{"formula": "K16Na16(TeSO2)(TeO3)15", "sg": "P1", "xc": "DFT-r2SCAN", "volume [Å³ per atom]": 19}
{"formula": "MnSnO3", "sg": "R3c", "xc": "r²SCAN+U+rVV10", "volume [Å³ per atom]": 12, "measured": "MnSnO3 (R-3): volume = 12.02 Å³/atom (diffraction)"}
{"formula": "BaZn", "sg": "Pm-3m", "xc": "DFT-r2SCAN", "volume [Å³ per atom]": 34}
{"formula": "1T-PtS2", "sg": "P-3m1", "xc": "rev-vdW-DF2", "volume [Å³ per atom]": 18, "measured": "volume = 18.26 Å³/atom (diffraction)"}
{"formula": "Ba6Pt", "sg": "Pnma", "xc": "DFT-r2SCAN", "volume [Å³ per atom]": 59}
{"formula": "PbIn31N32", "sg": "Pm-3m", "xc": "r²SCANh", "volume [Å³ per atom]": 13}
{"formula": "KGaSi2O6 leucite", "sg": "I4_1/a", "xc": "r²SCAN+rVV10", "volume [Å³ per atom]": 15}
{"formula": "ZrBe16Ge15As32", "sg": "P-4", "xc": "DFT-r2SCAN", "volume [Å³ per atom]": 20}
{"formula": "Ce3Si4", "sg": "Immm", "xc": "DFT-r2SCAN", "volume [Å³ per atom]": 23}
{"formula": "NbCd8Zn7Si16P32", "sg": "I-4", "xc": "DFT-r2SCAN", "volume [Å³ per atom]": 20}
{"formula": "Cr2B", "sg": "I4/mcm", "xc": "DFT-r2SCAN", "volume [Å³ per atom]": 9, "measured": "volume = 9.67 Å³/atom (diffraction)"}
{"formula": "Ba3AgSn3", "sg": "Imm2", "xc": "r²SCAN+rVV10", "volume [Å³ per atom]": 37}
{"formula": "Ba2NiZr3F20", "sg": "P1", "xc": "DFT-r2SCAN", "volume [Å³ per atom]": 15}
{"formula": "K2AgNbS4", "sg": "Fddd", "xc": "DFT-r2SCAN", "volume [Å³ per atom]": 28, "measured": "volume = 27.62 Å³/atom (diffraction)"}
{"formula": "Nb4AlC2", "sg": "Cmcm", "xc": "DFT-r2SCAN", "volume [Å³ per atom]": 14}
{"formula": "B2 ZrCo", "sg": "Pm-3m", "xc": "DFT-r2SCAN", "volume [Å³ per atom]": 17, "measured": "volume = 16.29 Å³/atom (diffraction)"}
{"formula": "Mo3Co2N", "sg": "P4_132", "xc": "DFT-r2SCAN", "volume [Å³ per atom]": 12, "measured": "volume = 12.34 Å³/atom (diffraction)"}
{"formula": "SrTi2O5", "sg": "Pnma", "xc": "DFT-HSE06", "volume [Å³ per atom]": 13, "measured": "SrTi2O5 (Cmm2): volume = 24.65 Å³/atom (diffraction)"}
{"formula": "KNaSmTaO5", "sg": "P4/nmm", "xc": "DFT-r2SCAN", "volume [Å³ per atom]": 15}
{"formula": "FeRh3O8", "sg": "Immm", "xc": "DFT-r2SCAN", "volume [Å³ per atom]": 10}
{"formula": "Hg7Cd8PtSe8S8", "sg": "P1", "xc": "r²SCAN+rVV10", "volume [Å³ per atom]": 26}
{"formula": "ordered Mg0.2Zn0.8S", "sg": "I-4", "xc": "r²SCAN+rVV10", "volume [Å³ per atom]": 20}
{"formula": "ErB2C2", "sg": "P4/mbm", "xc": "DFT-r2SCAN", "volume [Å³ per atom]": 10, "measured": "volume = 9.97 Å³/atom (diffraction)"}
{"formula": "CaMn(C3H2O4)2·4H2O", "sg": "C2/c", "xc": "r²SCAN+U+rVV10", "volume [Å³ per atom]": 9}